Relaxed structures from a DFT study of P on O's site in Dy2O3 (Ia-3)

They can include metastable forms and reference structures, such as a clean host or a free molecule. Learned potentials proposed many of the starting structures, and made any amorphous part.

A periodic cell (Dy32O47P, charge +6, atomic moments summing to 0.5 μB), relaxed in r2SCAN with forces of up to 0.18 eV/Å left:
80
Lattice="0 0 -10.5989 0 10.5989 0 10.5989 0 0" pbc="T T T"
Dy 5.365 5.327 -10.57
Dy 7.97 7.642 -10.565
Dy 5.299 0.023 -10.524
Dy 7.877 2.388 -10.526
Dy 2.774 3.098 -10.514
Dy 0.02 5.31 -10.49
Dy 2.828 8.196 -10.423
Dy 0.015 0.062 -10.197
O 3.765 1.375 -9.564
O 6.836 3.942 -9.532
O 1.51 6.675 -9.525
O 9.148 9.302 -9.5
O 9.51 1.574 -9.204
O 1.087 3.787 -9.197
O 6.389 6.818 -9.205
O 4.294 9.102 -9.171
O 6.659 1.07 -9.085
O 3.964 4.281 -9.095
O 9.242 6.368 -9.076
O 1.42 9.528 -9.087
Dy 5.334 2.703 -8.273
Dy 0.01 7.885 -8.252
Dy 3.05 0.005 -7.922
Dy 8.215 0.025 -7.891
Dy 2.351 5.313 -7.922
Dy 7.635 5.308 -7.927
Dy 0.016 2.708 -7.569
Dy 5.325 7.915 -7.588
O 9.238 4.242 -6.78
O 3.97 6.331 -6.777
O 6.668 9.542 -6.773
O 1.444 1.076 -6.724
O 4.305 1.518 -6.707
O 1.086 6.819 -6.658
O 6.378 3.799 -6.65
O 9.522 9.046 -6.624
O 9.178 1.309 -6.298
O 1.507 3.945 -6.328
O 6.839 6.678 -6.318
O 3.806 9.243 -6.31
Dy 0.112 10.468 -5.571
Dy 5.323 0.009 -5.36
Dy 2.846 2.436 -5.449
Dy 0.015 5.325 -5.375
Dy 7.964 2.977 -5.293
Dy 5.352 5.307 -5.285
Dy 2.729 7.565 -5.303
Dy 7.873 8.236 -5.327
O 6.744 1.388 -4.25
O 3.867 3.947 -4.249
O 9.156 6.777 -4.2
O 1.5 9.161 -4.205
O 3.858 1.124 -3.882
O 9.617 3.865 -3.941
O 4.301 6.795 -3.894
O 6.355 9.124 -3.906
O 6.732 4.265 -3.788
O 1.424 6.231 -3.809
O 9.36 9.794 -3.51
O 0.501 0.995 -3.445
Dy 5.324 2.73 -2.985
Dy 0.093 7.677 -3.012
Dy 2.595 10.463 -2.803
Dy 7.301 0.015 -2.626
P 10.243 0.045 -2.587
Dy 3.081 5.302 -2.625
Dy 8.264 5.347 -2.635
Dy 0.01 3.013 -2.308
Dy 5.324 7.89 -2.267
O 9.37 0.91 -1.66
O 0.504 9.726 -1.698
O 6.735 6.376 -1.458
O 1.441 4.291 -1.431
O 3.836 9.475 -1.425
O 6.357 1.508 -1.343
O 4.319 3.835 -1.349
O 9.659 6.811 -1.321
O 9.127 3.896 -1.065
O 3.857 6.671 -0.996
O 6.743 9.241 -1

A periodic cell (Dy32O47P, charge +7), relaxed in r2SCAN with forces of up to 0.25 eV/Å left:
80
Lattice="0 0 -10.5989 0 10.5989 0 10.5989 0 0" pbc="T T T"
Dy 2.662 2.923 -10.545
O 1.46 6.732 -9.666
O 6.892 3.894 -9.638
O 9.139 9.174 -9.578
O 3.875 1.34 -9.346
O 9.593 1.449 -9.264
O 6.357 6.753 -9.251
O 4.244 9.04 -9.256
O 6.783 0.956 -9.217
O 1.101 3.858 -9.079
O 9.218 6.3 -9.095
O 1.364 9.543 -9.114
O 4.002 4.206 -8.923
Dy 5.573 2.612 -8.568
Dy 10.563 7.906 -8.318
Dy 2.296 5.486 -8.217
Dy 7.636 5.293 -7.987
Dy 2.97 10.4 -8.042
Dy 8.307 10.525 -8.012
Dy 10.453 2.618 -7.699
Dy 5.312 7.839 -7.643
O 9.184 4.154 -6.797
O 6.646 9.512 -6.835
O 1.358 1.002 -6.682
O 1.076 6.589 -6.734
O 9.571 9.035 -6.678
O 6.127 3.583 -6.625
O 4.001 6.068 -6.58
O 9.098 1.287 -6.352
O 6.849 6.655 -6.391
O 3.803 9.142 -6.392
Dy 3.995 3.875 -6.277
O 1.711 3.333 -5.998
O 3.542 1.595 -5.672
P 2.024 1.867 -5.582
Dy 7.935 2.881 -5.295
Dy 10.535 5.245 -5.26
Dy 2.6 7.533 -5.281
Dy 8.003 8.225 -5.329
Dy 5.385 10.346 -5.342
Dy 10.435 10.41 -5.281
Dy 5.671 5.783 -4.776
O 6.552 1.312 -4.268
O 9.088 6.569 -4.285
O 1.447 9.193 -4.287
O 1.429 1.526 -4.214
O 4.111 4.18 -4.21
O 9.615 3.663 -3.972
O 6.33 8.98 -3.986
O 1.342 6.262 -3.819
O 4.168 6.967 -3.808
O 9.188 9.466 -3.804
O 6.821 4.199 -3.74
Dy 10.58 7.859 -2.98
Dy 5.426 2.796 -2.932
Dy 7.587 10.57 -2.661
Dy 8.389 5.235 -2.584
Dy 2.969 5.314 -2.574
Dy 2.232 10.441 -2.599
Dy 0.066 2.675 -2.307
Dy 5.299 7.982 -2.213
O 9.286 1.007 -1.609
O 6.666 6.29 -1.585
O 3.939 9.663 -1.585
O 6.356 1.486 -1.398
O 1.419 4.208 -1.405
O 9.572 6.746 -1.356
O 1.062 9.088 -1.431
O 4.242 3.757 -1.307
O 1.553 1.33 -1.119
O 9.227 3.841 -1.074
O 6.809 9.229 -1.053
O 3.823 6.671 -0.992
Dy 8.043 2.238 -0.118
Dy 2.653 8.29 -0.053
Dy 5.334 5.303 -0.037
Dy 10.579 5.262 -0.008
Dy 7.964 7.589 -0.022
Dy 5.339 10.571 -0.015
Dy 10.582 10.551 -0.049

A periodic cell (Dy32O47P, charge +3), relaxed in r2SCAN with forces of up to 0.32 eV/Å left:
80
Lattice="0 0 -10.5989 0 10.5989 0 10.5989 0 0" pbc="T T T"
Dy 2.704 2.998 -10.562
Dy 10.597 5.33 -10.537
O 3.809 1.364 -9.557
O 6.816 3.913 -9.581
O 1.552 6.669 -9.552
O 9.165 9.181 -9.622
O 9.571 1.472 -9.287
O 6.665 1.024 -9.17
O 6.346 6.777 -9.241
O 4.258 9.1 -9.231
O 1.089 3.808 -9.058
O 3.953 4.263 -9.111
O 9.243 6.345 -9.067
O 1.389 9.568 -9.1
Dy 5.348 2.638 -8.343
Dy 0.019 7.961 -8.335
Dy 8.187 10.488 -8.072
Dy 7.602 5.288 -7.971
Dy 2.369 5.375 -8.042
Dy 3.008 10.576 -7.961
Dy 10.481 2.558 -7.624
Dy 5.283 7.907 -7.628
O 9.222 4.242 -6.766
O 3.929 6.313 -6.759
O 6.646 9.486 -6.816
O 1.408 1.107 -6.685
O 4.369 1.451 -6.723
O 6.333 3.78 -6.681
O 1.097 6.762 -6.714
O 9.541 8.999 -6.7
O 8.871 1.216 -6.556
O 6.819 6.651 -6.362
O 3.804 9.217 -6.352
O 1.164 3.701 -5.676
Dy 10.479 10.492 -5.463
Dy 2.965 2.288 -5.358
Dy 7.883 2.89 -5.402
Dy 10.469 5.591 -5.385
Dy 5.363 5.324 -5.278
Dy 2.677 7.631 -5.285
Dy 7.892 8.277 -5.301
Dy 5.345 10.527 -5.317
P 0.219 2.688 -4.747
O 6.78 1.338 -4.257
O 3.878 3.938 -4.285
O 1.465 9.346 -4.274
O 9.035 6.684 -4.191
O 9.798 3.735 -3.923
O 4.244 6.79 -3.922
O 6.343 9.08 -3.922
O 9.229 9.575 -3.853
O 3.876 1.06 -3.837
O 6.788 4.197 -3.817
O 1.323 6.4 -3.831
Dy 5.351 2.657 -2.976
Dy 10.593 7.993 -2.955
Dy 2.969 5.3 -2.662
Dy 8.275 5.324 -2.588
Dy 2.398 10.51 -2.601
Dy 7.617 10.582 -2.649
Dy 5.319 7.919 -2.311
Dy 0.032 2.701 -2.008
O 9.253 1.038 -1.507
O 6.696 6.32 -1.514
O 3.944 9.525 -1.521
O 6.352 1.476 -1.392
O 4.252 3.799 -1.39
O 1.398 4.293 -1.372
O 1.096 9.089 -1.372
O 9.578 6.788 -1.342
O 1.548 1.366 -1.126
O 3.814 6.652 -1.061
O 9.121 3.941 -1.014
O 6.801 9.209 -1.044
Dy 7.93 2.28 -0.011
Dy 5.314 5.288 -0.022
Dy 7.949 7.599 0
Dy 2.691 8.271 -0.006
Dy 0.018 10.56 -0.009
Dy 5.301 10.587 -0.02

A periodic cell (Dy32O47P, charge +7), relaxed in r2SCAN with forces of up to 0.37 eV/Å left:
80
Lattice="0 0 -10.5989 0 10.5989 0 10.5989 0 0" pbc="T T T"
Dy 5.367 5.341 -10.574
Dy 7.954 7.634 -10.553
Dy 5.301 0.018 -10.532
Dy 7.871 2.405 -10.515
Dy 2.801 3.145 -10.476
Dy 0.005 5.303 -10.497
Dy 2.81 8.202 -10.433
Dy 10.551 10.594 -10.148
O 3.682 1.346 -9.628
O 6.823 3.948 -9.528
O 1.497 6.667 -9.536
O 9.11 9.285 -9.466
O 9.508 1.563 -9.199
O 1.078 3.781 -9.199
O 6.378 6.82 -9.204
O 4.279 9.103 -9.169
O 6.638 1.08 -9.082
O 3.96 4.288 -9.09
O 9.238 6.348 -9.085
O 1.399 9.511 -9.06
Dy 5.335 2.705 -8.267
Dy 10.593 7.861 -8.238
Dy 8.184 0.037 -7.869
Dy 2.331 5.315 -7.919
Dy 7.622 5.313 -7.928
Dy 3.039 10.592 -7.909
Dy 0.01 2.705 -7.564
Dy 5.315 7.916 -7.592
O 9.226 4.241 -6.796
O 3.959 6.326 -6.792
O 6.658 9.536 -6.778
O 1.436 1.072 -6.706
O 4.295 1.517 -6.725
O 6.35 3.804 -6.659
O 1.073 6.802 -6.67
O 9.51 9.056 -6.623
O 9.162 1.316 -6.284
O 1.494 3.946 -6.322
O 6.824 6.676 -6.319
O 3.799 9.249 -6.265
Dy 0.083 10.473 -5.572
Dy 5.355 0.031 -5.376
Dy 2.845 2.444 -5.447
Dy 10.59 5.335 -5.392
Dy 7.936 2.996 -5.313
Dy 5.337 5.312 -5.284
Dy 2.718 7.527 -5.332
Dy 7.858 8.227 -5.341
O 1.46 9.107 -4.265
O 6.769 1.392 -4.239
O 3.865 3.947 -4.241
O 9.148 6.799 -4.198
O 9.564 3.904 -3.972
O 3.881 1.135 -3.89
O 4.281 6.81 -3.889
O 6.37 9.142 -3.9
O 6.715 4.277 -3.795
O 1.4 6.203 -3.796
O 9.46 9.85 -3.459
O 0.684 1.032 -3.353
Dy 5.34 2.73 -2.979
Dy 0.088 7.668 -3.009
Dy 2.684 10.304 -2.973
Dy 7.349 0.018 -2.625
Dy 3.077 5.292 -2.628
Dy 8.234 5.373 -2.648
P 10.368 0.077 -2.54
Dy 10.542 3.062 -2.376
Dy 5.338 7.89 -2.265
O 9.492 0.952 -1.616
O 0.667 9.777 -1.647
O 1.449 4.18 -1.444
O 6.727 6.385 -1.449
O 3.845 9.476 -1.433
O 6.39 1.501 -1.343
O 4.328 3.832 -1.341
O 9.654 6.821 -1.317
O 9.095 3.915 -1.087
O 3.845 6.671 -0.998
O 6.76 9.25 -1.005

A periodic cell (Dy64O95P, charge +7), relaxed in r2SCAN:
160
Lattice="-10.5989 -10.5989 0 -10.5989 0 -10.5989 0 -10.5989 -10.5989" pbc="T T T"
O -12.133 -11.979 -20.136
O -14.878 -14.427 -19.821
O -17.216 -16.952 -19.464
Dy -13.582 -15.87 -18.566
Dy -12.975 -10.617 -18.58
Dy -10.769 -7.941 -18.291
Dy -15.892 -13.243 -18.213
O -14.551 -11.679 -17.405
O -11.662 -12.096 -17.267
O -9.236 -9.531 -17.27
O -15.082 -17.599 -17.228
O -17.207 -15.087 -17.156
O -14.36 -14.514 -16.964
O -12.074 -9.255 -16.956
Dy -17.194 -17.254 -16.886
O -19.482 -17.795 -16.59
O -17.651 -19.52 -16.241
P -8.574 -8.662 -16.166
Dy -13.227 -18.246 -15.878
Dy -18.613 -13.583 -15.858
Dy -13.247 -12.896 -15.901
Dy -10.778 -10.752 -15.893
Dy -15.952 -10.642 -15.881
Dy -15.54 -15.321 -15.335
O -9.155 -11.946 -14.885
O -14.646 -19.802 -14.849
O -17.086 -16.945 -14.821
O -12.139 -14.538 -14.84
O -14.428 -9.288 -14.847
O -9.186 -9.004 -14.806
O -11.619 -6.86 -14.564
O -11.636 -17.434 -14.504
O -14.864 -12.215 -14.515
O -19.873 -14.886 -14.413
O -9.25 -14.873 -14.382
O -17.064 -14.177 -14.377
O -11.996 -11.663 -14.388
O -14.397 -16.915 -14.333
Dy -10.621 -13.305 -13.589
Dy -15.773 -18.336 -13.536
Dy -12.808 -15.903 -13.172
Dy -18.249 -15.823 -13.171
Dy -8.374 -10.72 -13.204
Dy -13.622 -10.618 -13.234
Dy -3.018 -10.591 -13.241
Dy -12.942 -5.326 -13.237
Dy -10.579 -18.571 -12.881
Dy -5.305 -13.278 -12.933
Dy -10.601 -7.871 -12.897
Dy -15.938 -13.163 -12.761
O -14.551 -14.868 -12.161
O -6.662 -11.554 -12.244
O -11.937 -9.561 -12.169
O -11.995 -20.157 -12.104
O -9.241 -6.326 -12.077
O -9.214 -16.975 -11.993
O -9.533 -12.067 -12.029
O -17.309 -11.596 -11.998
O -4.28 -9.059 -11.996
O -6.385 -6.768 -11.98
O -11.692 -3.825 -11.963
O -11.616 -14.396 -11.937
O -20.191 -12.112 -11.949
O -14.86 -9.128 -11.941
O -9.097 -9.224 -11.786
O -3.824 -11.963 -11.687
O -12.052 -6.708 -11.694
O -12.066 -17.286 -11.594
O -17.421 -14.514 -11.579
O -6.785 -14.509 -11.626
O -14.412 -11.955 -11.582
Dy -13.158 -8.344 -10.682
Dy -10.641 -15.902 -10.598
Dy -13.25 -13.597 -10.583
Dy -18.61 -12.936 -10.592
Dy -7.92 -12.853 -10.636
Dy -15.889 -10.629 -10.577
Dy -10.587 -10.591 -10.599
Dy -5.302 -10.569 -10.598
Dy -2.689 -8.281 -10.604
Dy -7.962 -7.614 -10.581
Dy -10.615 -5.301 -10.579
Dy -5.315 -5.306 -10.566
Dy -13.274 -2.979 -10.61
Dy -7.968 -18.24 -10.537
O -9.116 -14.436 -9.672
O -12.058 -11.986 -9.581
O -6.826 -9.248 -9.565
O -14.331 -6.676 -9.627
O -3.818 -6.673 -9.544
O -9.156 -3.929 -9.528
O -6.329 -12.119 -9.263
O -17.348 -9.215 -9.295
O -14.858 -14.403 -9.231
O -17 -12.117 -9.198
O -14.425 -9.622 -9.157
O -11.611 -9.132 -9.242
O -1.075 -9.091 -9.233
O -9.579 -6.811 -9.222
O -9.503 -17.297 -9.065
O -11.969 -14.851 -9.084
O -9.222 -11.648 -9.144
O -3.952 -9.556 -9.124
O -6.691 -6.359 -9.103
O -12.02 -4.273 -9.09
O -9.282 -1.032 -9.05
Dy -15.634 -7.965 -8.561
Dy -10.635 -13.216 -8.304
Dy -5.329 -7.96 -8.269
Dy -10.641 -2.699 -8.286
Dy -8.328 -15.66 -8.199
Dy -18.252 -10.77 -8.02
Dy -12.847 -10.625 -7.961
Dy -7.628 -10.605 -7.943
Dy -8.31 -5.321 -7.94
Dy -3.006 -5.307 -7.942
Dy -10.6 -7.963 -7.595
Dy -5.308 -2.721 -7.613
O -14.539 -11.621 -6.808
O -9.253 -9.578 -6.783
O -12.071 -6.385 -6.759
O -1.338 -6.368 -6.81
O -6.697 -4.249 -6.78
O -9.524 -14.556 -6.721
O -11.637 -12.134 -6.663
O -6.36 -9.149 -6.655
O -4.251 -6.811 -6.662
O -9.589 -3.811 -6.654
O -6.82 -12.066 -6.387
O -12.138 -9.256 -6.315
O -9.137 -6.687 -6.339
O -3.828 -3.934 -6.342
O -6.813 -1.323 -6.326
Dy -13.225 -12.949 -5.311
Dy -10.601 -10.599 -5.263
Dy -7.964 -8.307 -5.283
Dy -2.707 -7.656 -5.283
Dy -10.614 -5.332 -5.298
Dy -5.325 -5.335 -5.281
Dy -7.972 -3.028 -5.291
Dy -5.194 -0.155 -5.349
Dy -0.086 -5.278 -5.237
O -1.513 -3.978 -4.267
O -9.142 -11.995 -4.23
O -6.816 -6.695 -4.199
O -4.296 -1.494 -3.979
O -9.552 -9.129 -3.889
O -6.372 -3.824 -3.913
O -12.023 -11.675 -3.797
O -6.684 -9.595 -3.787
O -3.935 -6.395 -3.791
Dy -10.639 -13.249 -2.957
Dy -5.331 -7.982 -2.962
Dy -8.307 -10.61 -2.628
Dy -7.633 -5.328 -2.621
O -3.95 -4.275 -1.503
O -6.364 -6.845 -1.262
O -9.089 -9.244 -0.955
Dy -5.293 -5.261 -0.037
Dy -0.062 -0.032 -0.03

A periodic cell (Dy64O95P, charge +6, atomic moments summing to 0.5 μB), relaxed in r2SCAN:
160
Lattice="-10.5989 -10.5989 0 -10.5989 0 -10.5989 0 -10.5989 -10.5989" pbc="T T T"
O -12.134 -11.979 -20.13
O -14.881 -14.423 -19.831
O -17.277 -16.947 -19.71
Dy -12.964 -10.606 -18.581
Dy -13.613 -15.904 -18.549
Dy -15.916 -13.282 -18.202
Dy -10.615 -7.934 -18.211
O -17.275 -14.865 -17.382
O -14.55 -11.676 -17.392
O -16.895 -19.69 -17.308
O -14.881 -17.384 -17.265
O -9.162 -9.517 -17.292
O -11.699 -12.175 -17.239
O -19.706 -17.264 -16.943
O -14.401 -14.534 -16.94
O -12.036 -9.314 -16.903
Dy -10.514 -10.74 -16.211
Dy -18.355 -18.762 -16.08
Dy -13.363 -12.975 -15.966
Dy -13.278 -18.218 -15.892
Dy -15.903 -15.884 -15.886
Dy -18.564 -13.583 -15.884
O -17.38 -17.243 -14.851
O -14.452 -9.239 -14.888
O -14.456 -19.823 -14.842
O -12.074 -14.448 -14.836
O -9.132 -12.054 -14.83
O -11.596 -6.789 -14.561
O -11.673 -17.371 -14.536
O -16.945 -14.386 -14.516
O -14.848 -12.113 -14.529
O -6.782 -9.481 -14.493
O -14.534 -16.933 -14.379
O -9.204 -14.967 -14.442
O -19.846 -14.882 -14.399
O -11.877 -11.429 -14.136
O -10.138 -9.626 -14.075
Dy -10.551 -13.547 -13.655
Dy -15.889 -18.51 -13.573
Dy -8.037 -10.756 -13.432
Dy -18.187 -15.851 -13.251
Dy -12.963 -5.252 -13.278
Dy -12.926 -15.93 -13.231
Dy -13.942 -10.604 -13.249
P -10.993 -10.576 -13.217
Dy -3.008 -10.605 -13.249
Dy -10.616 -18.564 -12.919
Dy -15.94 -13.28 -12.871
Dy -5.29 -13.309 -12.928
Dy -10.624 -7.612 -12.915
O -10.131 -11.494 -12.332
O -11.867 -9.714 -12.289
O -12.002 -20.153 -12.085
O -9.243 -16.951 -12.089
O -14.493 -14.831 -12.074
O -6.814 -11.757 -12.065
O -17.276 -11.639 -12.083
O -9.194 -6.327 -12.063
O -11.555 -14.381 -11.951
O -14.848 -9.097 -11.964
O -4.302 -9.114 -11.969
O -6.332 -6.754 -11.967
O -11.678 -3.837 -11.963
O -20.174 -12.105 -11.949
O -3.871 -11.981 -11.655
O -12.104 -6.736 -11.685
O -12.122 -17.264 -11.645
O -6.793 -14.57 -11.642
O -17.393 -14.515 -11.623
O -14.441 -11.973 -11.608
Dy -7.972 -18.233 -10.606
Dy -10.604 -15.955 -10.572
Dy -15.861 -15.875 -10.591
Dy -13.246 -13.59 -10.592
Dy -18.576 -12.907 -10.595
Dy -5.294 -10.583 -10.598
Dy -0.025 -10.596 -10.6
Dy -2.663 -8.289 -10.605
Dy -13.283 -2.984 -10.599
Dy -15.958 -10.619 -10.544
Dy -13.362 -8.236 -10.537
Dy -7.859 -7.509 -10.534
Dy -10.622 -5.255 -10.546
Dy -7.779 -13.039 -10.437
Dy -10.603 -10.563 -10.224
O -12.064 -11.914 -9.552
O -6.875 -9.243 -9.61
O -14.4 -6.673 -9.561
O -9.135 -3.935 -9.553
O -9.103 -14.547 -9.542
O -17.412 -9.234 -9.536
O -3.818 -6.677 -9.547
O -11.702 -9.042 -9.252
O -9.555 -17.416 -9.21
O -14.833 -14.384 -9.226
O -16.97 -12.101 -9.204
O -6.315 -12.117 -9.208
O -9.189 -11.715 -9.173
O -1.088 -9.108 -9.199
O -9.562 -6.817 -9.24
O -11.975 -14.839 -9.096
O -3.978 -9.575 -9.107
O -14.543 -9.535 -9.105
O -6.678 -6.338 -9.112
O -12.002 -4.27 -9.107
O -9.262 -1.034 -9.038
Dy -10.616 -13.309 -8.254
Dy -15.911 -7.926 -8.306
Dy -5.297 -7.942 -8.288
Dy -10.624 -2.681 -8.313
Dy -18.193 -10.63 -7.967
Dy -2.992 -5.311 -7.951
Dy -8.279 -15.911 -7.949
Dy -12.98 -10.596 -7.884
Dy -7.608 -10.59 -7.929
Dy -8.308 -5.3 -7.944
Dy -10.618 -7.931 -7.589
Dy -5.304 -2.682 -7.611
O -9.268 -9.585 -6.855
O -14.558 -11.654 -6.799
O -12.004 -6.351 -6.803
O -1.379 -6.38 -6.803
O -6.676 -4.283 -6.812
O -9.548 -14.4 -6.677
O -11.682 -12.105 -6.688
O -6.376 -9.121 -6.704
O -4.247 -6.837 -6.682
O -9.57 -3.81 -6.677
O -6.819 -11.982 -6.365
O -12.131 -9.23 -6.357
O -9.131 -6.686 -6.36
O -3.816 -3.946 -6.351
O -6.824 -1.373 -6.309
Dy -5.363 -10.597 -5.352
Dy -10.618 -5.36 -5.358
Dy -10.611 -15.847 -5.341
Dy -13.265 -12.926 -5.293
Dy -15.859 -10.62 -5.339
Dy -10.623 -10.617 -5.287
Dy -7.978 -8.307 -5.304
Dy -2.66 -7.638 -5.326
Dy -5.29 -5.33 -5.32
Dy -7.909 -3.066 -5.343
O -6.798 -6.705 -4.276
O -1.523 -3.938 -4.258
O -9.131 -11.982 -4.248
O -9.573 -9.106 -3.947
O -6.35 -3.849 -3.93
O -4.307 -1.495 -3.933
O -12.002 -11.662 -3.806
O -6.68 -9.575 -3.82
O -3.909 -6.376 -3.834
Dy -10.613 -13.251 -2.978
Dy -5.342 -7.929 -3.028
Dy -8.312 -10.606 -2.649
Dy -7.594 -5.372 -2.649
O -3.947 -4.272 -1.51
O -6.345 -6.83 -1.375
O -9.133 -9.236 -1.048
Dy -5.315 -5.323 -0.008

A periodic cell (Dy64O95P, charge +7), relaxed in r2SCAN:
160
Lattice="-10.5989 -10.5989 0 -10.5989 0 -10.5989 0 -10.5989 -10.5989" pbc="T T T"
O -12.138 -11.984 -20.128
O -14.88 -14.422 -19.826
O -17.283 -16.947 -19.701
Dy -12.979 -10.609 -18.588
Dy -13.614 -15.908 -18.545
Dy -15.926 -13.282 -18.203
Dy -10.621 -7.93 -18.207
O -17.278 -14.865 -17.372
O -14.556 -11.681 -17.391
O -16.905 -19.68 -17.303
O -14.884 -17.383 -17.259
O -9.17 -9.516 -17.27
O -11.703 -12.171 -17.246
O -19.719 -17.259 -16.93
O -14.408 -14.539 -16.942
O -12.055 -9.311 -16.895
Dy -10.544 -10.735 -16.214
Dy -18.362 -18.75 -16.069
Dy -13.369 -12.987 -15.981
Dy -13.275 -18.209 -15.886
Dy -15.905 -15.884 -15.881
Dy -18.562 -13.582 -15.872
O -9.19 -12.118 -14.904
O -14.436 -9.243 -14.87
O -14.44 -19.814 -14.83
O -17.378 -17.238 -14.838
O -12.074 -14.44 -14.825
O -11.645 -6.761 -14.592
O -11.676 -17.367 -14.527
O -16.944 -14.381 -14.504
O -14.802 -12.1 -14.513
O -6.763 -9.46 -14.485
O -14.531 -16.925 -14.373
O -9.212 -14.979 -14.44
O -19.859 -14.899 -14.378
O -11.752 -11.361 -14.083
O -9.923 -9.596 -13.971
Dy -15.877 -18.503 -13.565
Dy -10.55 -13.561 -13.65
Dy -7.92 -10.946 -13.639
Dy -12.993 -5.232 -13.286
Dy -18.183 -15.851 -13.248
Dy -12.928 -15.932 -13.224
Dy -13.87 -10.601 -13.243
Dy -3.007 -10.603 -13.236
P -10.838 -10.547 -13.168
Dy -10.686 -7.574 -12.981
Dy -10.617 -18.561 -12.912
Dy -15.928 -13.265 -12.87
Dy -5.282 -13.323 -12.917
O -9.947 -11.442 -12.286
O -11.711 -9.681 -12.24
O -12.002 -20.149 -12.074
O -9.245 -16.949 -12.078
O -14.49 -14.823 -12.066
O -6.815 -11.756 -12.069
O -17.266 -11.637 -12.072
O -9.178 -6.442 -12.079
O -14.801 -9.104 -11.964
O -4.305 -9.116 -11.961
O -6.316 -6.746 -11.958
O -11.681 -3.848 -11.962
O -11.551 -14.362 -11.933
O -20.171 -12.107 -11.939
O -12.125 -6.727 -11.704
O -12.129 -17.259 -11.636
O -6.801 -14.567 -11.638
O -17.39 -14.512 -11.619
O -14.413 -11.961 -11.607
O -3.878 -11.987 -11.649
Dy -7.976 -18.237 -10.599
Dy -10.606 -15.958 -10.561
Dy -15.848 -15.859 -10.592
Dy -5.328 -15.921 -10.594
Dy -13.253 -13.597 -10.582
Dy -18.571 -12.902 -10.588
Dy -5.304 -10.593 -10.607
Dy -0.025 -10.595 -10.594
Dy -2.665 -8.287 -10.6
Dy -10.634 -5.263 -10.55
Dy -13.284 -2.987 -10.591
Dy -15.947 -10.616 -10.54
Dy -13.362 -8.223 -10.518
Dy -7.821 -7.449 -10.493
Dy -7.8 -13.036 -10.44
Dy -10.654 -10.621 -10.171
O -6.966 -9.271 -9.681
O -14.408 -6.667 -9.555
O -9.141 -3.945 -9.57
O -9.107 -14.549 -9.529
O -12.091 -11.929 -9.516
O -17.411 -9.239 -9.529
O -3.825 -6.675 -9.537
O -9.557 -17.419 -9.201
O -14.84 -14.378 -9.215
O -16.967 -12.092 -9.185
O -6.333 -12.12 -9.209
O -1.098 -9.111 -9.189
O -11.693 -9.046 -9.245
O -9.566 -6.825 -9.242
O -11.981 -14.842 -9.085
O -9.205 -11.731 -9.144
O -4.005 -9.575 -9.104
O -14.538 -9.528 -9.093
O -6.668 -6.328 -9.097
O -11.999 -4.287 -9.117
O -9.262 -1.038 -9.025
Dy -15.916 -7.923 -8.3
Dy -5.293 -7.943 -8.275
Dy -10.629 -2.685 -8.321
Dy -10.621 -13.33 -8.224
Dy -18.197 -10.627 -7.953
Dy -8.279 -15.912 -7.941
Dy -12.992 -10.586 -7.854
Dy -7.617 -10.601 -7.916
Dy -8.328 -5.301 -7.942
Dy -2.999 -5.304 -7.944
Dy -10.617 -7.938 -7.576
Dy -5.308 -2.681 -7.6
O -14.562 -11.655 -6.796
O -9.27 -9.592 -6.843
O -12.004 -6.355 -6.802
O -1.391 -6.379 -6.806
O -6.683 -4.289 -6.826
O -9.545 -14.398 -6.661
O -11.692 -12.107 -6.674
O -6.375 -9.13 -6.712
O -4.27 -6.833 -6.684
O -9.587 -3.835 -6.696
O -9.129 -6.693 -6.355
O -6.82 -11.983 -6.349
O -12.131 -9.229 -6.344
O -3.825 -3.944 -6.338
O -6.834 -1.357 -6.245
Dy -15.824 -10.585 -5.357
Dy -10.623 -5.372 -5.354
Dy -7.926 -3.108 -5.376
Dy -10.625 -15.83 -5.349
Dy -13.274 -12.922 -5.278
Dy -10.624 -10.621 -5.272
Dy -5.355 -10.601 -5.339
Dy -7.976 -8.314 -5.292
Dy -2.687 -7.633 -5.34
Dy -5.304 -5.329 -5.312
O -6.798 -6.708 -4.267
O -1.531 -3.926 -4.253
O -9.133 -11.987 -4.234
O -9.572 -9.108 -3.937
O -6.372 -3.832 -3.927
O -4.331 -1.476 -3.924
O -12.009 -11.662 -3.794
O -6.674 -9.579 -3.814
O -3.927 -6.373 -3.838
Dy -10.617 -13.248 -2.966
Dy -5.338 -7.94 -3.014
Dy -8.31 -10.606 -2.637
Dy -7.598 -5.379 -2.641
O -3.954 -4.272 -1.5
O -6.343 -6.836 -1.366
O -9.137 -9.238 -1.041
